{"compound": "SiGe", "space_group": "P-6m2, hexagonal", "system": "under +1.2% shear between [0001] and [11-20]", "method": "GFN1-xTB (tight binding)", "remark": "without LO-TO splitting", "highest zone-center phonon [cm-1]": 371, "experiment": "Si0.5Ge0.5 (diamond-type random alloy, Fd-3m): highest zone-centre phonon = 490 cm⁻¹ (film, 300 K, Raman scattering)"}